Experiment gives bulk BaMoO4 (scheelite, I41/a) an optical gap of 4.3 eV (powder, solid-state synthesis at 900 C, crystallite size 154 nm, UV-Vis absorption). HSE06 predicts that the monoclinic barium molybdate (001) surface [P2<sub>1</sub>/m] (14.9 Å thick) has a calculated band gap of 5.68 eV.
HSE06 gives the (001) surface of Mg5Pt2 [C2/c] (7.5 Å film) a calculated band gap of 0.00 eV.
HSE06 predicts that IrRh4Al5 [P4/mmm] has a calculated band gap of 0.00 eV.
Experimentally, bulk LiAlSe2 (Pna21) has a band gap of 3.6 eV (powder, optical band gap). LDA predicts that the orthorhombic lithium aluminum selenide (010) surface [Pna2<sub>1</sub>] (16.5 Å thick) has a calculated band gap of 2.83 eV.
LDA gives the (001) surface of La2GaN3 [C2/c] (17.8 Å film) a calculated band gap of 1.59 eV.
HSE06 gives triclinic Sc<sub>4</sub>Si<sub>3</sub>GeO<sub>14</sub> [P1] a calculated band gap of 6.56 eV.
HSE06 gives α-VIr [Cmmm] a calculated band gap of 0.00 eV.
As measured, bulk PtBi2 (phase not stated) has a band gap of 0 eV (a metal, no gap). vdW-DF-cx predicts that the orthorhombic platinum dibismuthide (001) surface [Pnnm] (10.4 Å thick) has a calculated band gap of 0.00 eV.
HSE06 predicts that a thin (110)-oriented layer of Ag<sub>3</sub>Al<sub>7</sub> (~12 Å thick ({551} of the parent cubic lattice), outermost Al replaced by Co) has a calculated band gap of 0.00 eV.
vdW-DF2 predicts that the (010) surface of Ag2HgGeSeTe3 [Cm] (8.9 Å film) has a calculated band gap of 0.89 eV.
r2SCAN predicts that the rhombohedral CdAl<sub>4</sub>Sb<sub>4</sub>S (11-20) surface [R3m] (8.7 Å thick) has a calculated band gap of 1.35 eV.
LDA predicts that the monoclinic Ca<sub>4</sub>IrZn (001) surface [C2/c] (11.0 Å thick) has a calculated band gap of 0.00 eV.
Experimentally, RuGa2 (Fddd) has an optical gap of 0.85 eV (300 K, direct). r2SCAN+D3(BJ)-ATM predicts that orthorhombic RuGa<sub>2</sub> [Fddd] has a calculated band gap of 0.27 eV.
Measurements on Pd1.5Te2 (alloy) find a band gap of 0 eV (a metal, no gap). HSE06+D3(BJ) gives Pd3Te4 [C2/m] a calculated band gap of 0.00 eV.
HSE06 gives BeZnS2 [Pmn21] a calculated band gap of 3.87 eV.
PBEsol predicts that a thin (001)-oriented layer of ZrIn<sub>2</sub> (slab thickness of about 14 Å) has a calculated band gap of 0.00 eV.